Calculated properties

| Crystal | Space group | Functional | Remark | Result | measured |
|---|---|---|---|---|---|
| BaIn2Te4 | I422, #97 | r2SCAN | - | rigidity modulus 14 GPa; Young modulus 34 GPa | - |
| TbCrO4 | I41/amd | PBE | 4f moments left out | largest atomic magnetic moment 0.74 μ_B; magnetisation μ0M 0.14 T; abs(P(EF)) 100 %; energy of the lowest non-ferromagnetic order relative to the ferromagnetic state 13 meV per magnetic atom | TbCrO4 (I41/a): ordered moment 8.97 μB (for Tb, at 2 K, by neutron diffraction, on a powder) |
| Mg6Zr4As3Se7 | P-3m1 | r2SCAN+rVV10 | - | formation energy from the elements -1.4 eV per atom | - |
| ZnSb2O6 | P-31m, #162 | r2SCAN+rVV10 | - | average volume per atom 11 Å³/atom | ZnSb2O6 (P42/mnm): volume 11.19 Å³/atom (diffraction) |